DFT results

crystal	space group	case	experimental value	functional	remark	result
ZrNbMo<sub>2</sub>Cr<sub>4</sub>C<sub>4</sub>	I4mm	at p = 2.5 GPa	-	DFT-HSE06	-	DOS within ~0.4 eV of E<sub>F</sub> 0.457 states/eV per atom
chromium aluminum carbide	R3m	-	Cr2AlC (P63/mmc): shear modulus = 116 GPa (sample of density 5.1 g/cm3), Young's modulus = 285 GPa (ceramic)	DFT-PBEsol	-	DOS within ~0.2 eV of E<sub>F</sub> 0.844 states/eV per atom; mean magnitude of the group velocity on the Fermi surface 2.520 10⁵ m/s; shear modulus (VRH average) 142.9 GPa; VRH-averaged elastic modulus E 346.8 GPa; second-order elastic constant C<sub>11</sub> 394.5 GPa; second-order elastic constant C<sub>12</sub> 88.95 GPa
In3AsS3	Cm	-	-	MGGAC	-	electron effective mass 0.19 m_e
FeBi<sub>2</sub>	I4/mcm	uudd state	-	DFT-PBEsol	-	average nearest-neighbor distance 2.889 angstrom
ordered V<sub>3</sub>Te<sub>0.5</sub>Se<sub>0.5</sub>	R-3	-	-	DFT-r2SCAN	-	length of lattice vector a 6.788 angstrom; unit cell dimension c 8.313 angstrom; ρ<sub>calc</sub> 7.691 g/cm3; average nearest-neighbor distance 2.434 angstrom
MoV<sub>2</sub>Te<sub>4</sub>	C2/m	-	-	DFT-PBEsol	doubtful	DOS within ~0.2 eV of E<sub>F</sub> 0.680 states/eV per atom; spin polarization near E<sub>F</sub> 50.08 %; maximum local spin moment 1.672 μB
CaVCrB<sub>6</sub>	Imm2	+1.6% (001) biaxial strain, out-of-plane dimension fixed	-	DFT-PBEsol	-	DOS within ~0.2 eV of E<sub>F</sub> 0.399 states/eV per atom; total energy per atom referenced to zero strain 7.241 meV/atom; direction-averaged in-plane stress σ<sub>ip</sub> (positive for tension) 7.512 GPa
wurtzite cadmium oxide	P6<sub>3</sub>mc	-	CdO (rocksalt, Fm-3m): highest zone-centre phonon = 262 cm⁻¹ (infrared measurements)	DFT-PBEsol	without LO-TO splitting	highest phonon wavenumber at q = 0 (without LO–TO splitting) 432 cm⁻¹
cubic double perovskite Ba<sub>2</sub>UZnO<sub>6</sub>	-	(001) in-plane biaxial strain of +4.5%	-	EV93	-	direction-averaged optical dielectric constant 4.570; zero-frequency electronic refractive index (directional average) 2.138
WAl<sub>2</sub>Mo<sub>2</sub>C<sub>5</sub>	R3m	-	-	RPA@r2SCAN	-	E<sub>form</sub> 0.2 eV/atom
ordered GaP<sub>0.5</sub>Sb<sub>0.5</sub>	P3m1	ordered P3m1 structure with 12% unlike-atom pairs	-	DFT-PBEsol	-	energy relative to the P3m1 ordering with 25% unlike pairs -1.516 meV/atom
Ir<sub>2</sub>PtGa<sub>3</sub>	P4/mmm	-	-	DFT-r2SCAN	-	DOS within ~0.2 eV of E<sub>F</sub> 0.498 states/eV per atom
TiCo<sub>3</sub>Al<sub>5</sub>	Imm2	-	-	WC	-	DOS within ~0.2 eV of E<sub>F</sub> 0.566 states/eV per atom
2H-copper aluminum oxide	P6<sub>3</sub>/mmc	[1-100]–[0001] shear strain: +6.75%	-	HSE06+BSE	-	binding energy E<sub>b</sub> of the lowest-energy direct exciton 0.626 eV; optical gap (lowest bright exciton) 3.594 eV; refractive index at 589 nm including excitonic effects 2.445
Hg4SSe2Te	R3m	+1.5% biaxial strain in the (10-10) plane	-	DFT-r2SCAN	-	length of lattice vector a 4.362 angstrom; unit cell dimension c 43.84 angstrom; ρ<sub>calc</sub> 7.606 g/cm3; average nearest-neighbor distance 2.667 angstrom; d<sub>max</sub> from Te to its first coordination shell 2.851 angstrom; out-of-plane strain normal to (10-10) -1.711 %
cubic barium titanate	Pm-3m	-	band gap = 3.41 eV (thermal gap from high-temperature equilibrium conductivity (above 600 C), conductivity minimum vs PO2)	DFT-r2SCAN	-	calculated smallest valence-to-conduction band gap at the same k-point 2.302 eV
Sr2Pt4AgAs3	P-4m2	-	-	DFT-r2SCAN	-	E<sub>form</sub> -0.7 eV/atom
Sr<sub>2</sub>CN<sub>2</sub>H<sub>2</sub>	P-3m1	-	-	DFT-r2SCAN	-	electron effective mass 0.87 m_e
rock-salt zinc oxide	Fm-3m	-0.5% axial strain in the [111] direction	-	rigid-ion Morse (force field)	-	total energy per atom referenced to zero strain 0.215 meV/atom; axial stress under uniaxial loading (tensile positive) -1.520 GPa
BaMgCu<sub>2</sub>P<sub>2</sub>	P-3m1	(10-10) in-plane biaxial strain of +1.5%	-	v2-sregTM	-	DOS within ~0.2 eV of E<sub>F</sub> 0.126 states/eV per atom
Mg<sub>2</sub>ZnO<sub>3</sub>	I4/mmm	(100) in-plane biaxial strain of +1%	-	DFT-PBEsol	-	electron effective mass 0.28 m_e
Te2Se	P63mc	+1.5% uniaxial strain along [0001]	-	HSE06+D3	-	calculated smallest valence-to-conduction band gap at the same k-point 0.958 eV; total energy per atom referenced to zero strain 0.331 meV/atom; axial stress under uniaxial loading (tensile positive) 0.276 GPa
ZrCo2Zn	Fm-3m	-	-	DFT-r2SCAN	-	DOS within ~0.2 eV of E<sub>F</sub> 0.245 states/eV per atom; mean magnitude of the group velocity on the Fermi surface 3.371 10⁵ m/s
UCoGa5	P4/mmm	+1% uniaxial strain along [001]	unstrained UCoGa5 (P4/mmm): volume = 17.21 Å³/atom (diffraction)	DFT-PBEsol	-	atomic volume 17 Å^3/atom
YRhC	P4<sub>2</sub>/mmc	-	-	HSE12s	-	DOS within ~0.2 eV of E<sub>F</sub> 0.392 states/eV per atom
Mg<sub>3</sub>AuAg<sub>2</sub>	P4/mmm	-	-	r2SCAN-L	-	E<sub>form</sub> -0.3 eV/atom
2H-tantalum disulfide	P6<sub>3</sub>/mmc	(0001) in-plane biaxial strain of +1%	-	HSE06+D3(BJ)	-	calculated energy gap 0.0 eV
ordered Mg<sub>0.25</sub>Cd<sub>0.75</sub>Se<sub>0.5</sub>Te<sub>0.5</sub>	Cmm2	-	-	r2SCAN0	-	calculated smallest valence-to-conduction band gap at the same k-point 2.628 eV; median photon energy hν for optical transitions 6.546 eV
BaBi<sub>2</sub>	P2<sub>1</sub>/m	-	-	MACE-MPA-0 (machine-learned potential)	-	minimum optical phonon frequency ω<sub>min</sub> at the Γ point (imaginary modes negative) 32.88 cm⁻¹
MgNSe<sub>3</sub>	R-3	-	-	r2SCAN+D3(BJ)	-	DOS within ~0.2 eV of E<sub>F</sub> 0.150 states/eV per atom
ordered MnTa<sub>0.5</sub>Nb<sub>0.5</sub>O<sub>4</sub>	P2	-	-	TASK	-	maximum local spin moment 3.848 μB
Cd<sub>7</sub>STe<sub>6</sub>	R3m	(0001) in-plane biaxial strain of +0.5%	-	DFT-PBEsol	-	calculated smallest valence-to-conduction band gap at the same k-point 0.353 eV